compound & symmetry & case & theory & remark & result & lab value \\
\hline
Y6Ge3Se2S & No. 12 & under biaxial strain of -0.75% in the (001) plane & r2SCAN & - & a-axis length 7.062 Å; b 12.23 Å; length of lattice vector c 7.175 Å; volumetric mass density 5.340 g cm⁻³; average nearest-neighbour interatomic distance 2.871 Å; distance from sulfur to the closest atom in its first coordination shell 2.915 Å & - \\
Sr2AgGa & P4/mmm & - & PBEsol & without LO-TO splitting & highest Γ-point phonon frequency 119 cm^-1 & - \\
ordered Rb0.5Na0.5CaAs0.5Sb0.5 & No. 99 & - & LDA & - & average electron effective mass 0.50 mₑ & - \\
ordered Hg0.25Zn0.75S0.75Se0.25 & No. 160 & - & PET-OMAD-S (machine-learned potential) & - & volume per atom 21 Å³/atom & - \\
ScInZr2N4 & Cmmm & - & r2SCAN & - & formation energy per atom -1.4 eV per atom & - \\
Ru2PtNi & No. 65 & under biaxial strain of +2.4% in the (100) plane & LDA & - & DOS near E_F (about ±0.2 eV) 1.518 states/eV per atom; avg. Fermi velocity v_F 3.445 10⁵ m/s; energy relative to the unstrained structure 22.63 meV per atom; average in-plane normal stress (+ tensile, − compressive) 11.42 GPa & - \\
Nb3Mo2Ru & No. 123 & - & PBEsol & - & volume per atom 16 Å³/atom & - \\
CdZnSe2 & Pmc21 & - & SCAN+rVV10 & - & calculated lowest direct band-gap energy E_dir 1.217 eV & CdZnSe2 (alloy, F-43m): band gap = 2.1 eV (experimental value quoted from Adachi's 2009 compilation) \\
AlGa4NPAs3 & No. 8 & - & HSE06 & - & calculated band-gap energy 0.9 eV & - \\
Cd3SSeTe & No. 8 & - & r2SCAN & - & lowest zone-centre optic mode frequency (negative when imaginary) 38.79 cm^-1 & - \\
PtCu3 & Pm-3m & - & LDA & - & DOS near E_F (about ±0.2 eV) 0.487 states/eV per atom; avg. Fermi velocity v_F 5.579 10⁵ m/s & - \\
KLu2FeSe6 & No. 148 & - & PBEsol & - & calculated band-gap energy 0.0 eV & - \\
Ta2Pb & I4/mmm & -2.4% biaxial strain in the (110) plane & LDA & - & DOS near E_F (about ±0.2 eV) 0.401 states/eV per atom; avg. Fermi velocity v_F 5.265 10⁵ m/s; energy relative to the unstrained structure 24.99 meV per atom; average in-plane normal stress (+ tensile, − compressive) -9.165 GPa & - \\
AlPS2Se2 & No. 1 & - & r2SCAN & - & a-axis length 5.769 Å; b 5.779 Å; length of lattice vector c 5.953 Å; volumetric mass density 3.118 g cm⁻³; average nearest-neighbour interatomic distance 2.148 Å; mean nearest-neighbour (NN) distance of selenium for a coordination number of 2 2.311 Å & - \\
Sc3InN4 & Pm-3m & at 6 GPa & PBEsol & without LO-TO splitting & highest Γ-point phonon frequency 552 cm^-1 & - \\
ordered AlP0.5As0.5 & No. 156 & under biaxial strain of +2.4% in the (0001) plane & GFN1-xTB (tight binding) & - & volume per atom 22 Å³/atom & - \\
PdPt5Cu2 & I4/mmm & - & PET-OMat-S (machine-learned potential) & - & volume per atom 15 Å³/atom & - \\
AgInBr2I2 & P1 & - & r2SCAN & - & frequency of the highest optical mode at Γ in the computed cell 218.4 cm^-1 & - \\
Sr2Sb2O2S3 & C2/m & - & HSE06 & - & calculated lowest direct band-gap energy E_dir 1.752 eV & Sr2Sb2O2S3 (P21/c): band gap = 2.44 eV (powder, diffuse reflectance) \\
InSnSb2 & No. 65 & fixed AuSnSb2 cell & LDA & doubtful & avg. Fermi velocity v_F 9.262 10⁵ m/s & - \\
BiSbV2O8 & No. 3 & - & r²SCANh & - & calculated band-gap energy 3.5 eV & - \\
enargite Cu3AsS4 & - & under biaxial strain of -0.5% in the (100) plane & r2SCAN & - & calculated band-gap energy 0.2 eV & unstrained Cu3AsS4 (Pmn21): band gap = 1.24 eV \\
MoGe & No. 63 & fixed MoSi cell & HSE12 & - & DOS near E_F (about ±0.2 eV) 0.287 states/eV per atom; avg. Fermi velocity v_F 4.720 10⁵ m/s & - \\
LiScSe2 & P-3m1 & - & rSCAN & - & reciprocal of the direction-averaged inverse hole effective mass 0.391 mₑ & - \\
Mg3RhAg2 & No. 123 & - & PBEsol & - & volume per atom 17 Å³/atom & - \\
HgZn2In2O6 & No. 160 & - & r2SCAN & doubtful: the gap is so narrow that the bands may be inverted & reciprocal of the direction-averaged inverse hole effective mass 0.732 mₑ & - \\
NaCl-type strontium sulfide & - & - & PBEsol & - & frequency of the highest optical mode at Γ in the computed cell 217.4 cm^-1 & - \\
ordered FrRb0.5K1.5H3 & No. 8 & - & PBEsol & - & bulk modulus K 12 GPa & - \\
chalcopyrite-type zinc tin antimonide & - & -2% [110] uniaxial strain & HISS & - & volume per atom 31 Å³/atom & - \\
Ge2SiN4 & No. 74 & under biaxial strain of -0.75% in the (001) plane & PBEsol & - & lowest zone-centre optic mode frequency (negative when imaginary) 173.6 cm^-1; mean phonon thermal conductivity κ_ph at a temperature of 300 K 59.14 W/m-K; isotropic average of the lattice thermal conductivity tensor at room temperature in the absence of isotopic disorder 63.50 W/m-K & - \\
tellurium trioxide & No. 182 & - & r²SCANh & - & calculated lowest direct band-gap energy E_dir 1.888 eV & - \\
calcium metatantalate & No. 12 & - & PBEsol & - & lowest zone-centre optic mode frequency (negative when imaginary) 113.9 cm^-1; relative permittivity ε_r (electronic contribution, averaged over directions) 4.003; mean phonon thermal conductivity κ_ph at a temperature of 300 K 6.547 W/m-K; isotropic average of the lattice thermal conductivity tensor at room temperature in the absence of isotopic disorder 6.560 W/m-K; long-wavelength refractive index n_∞ averaged over polarisation directions 2.001 & - \\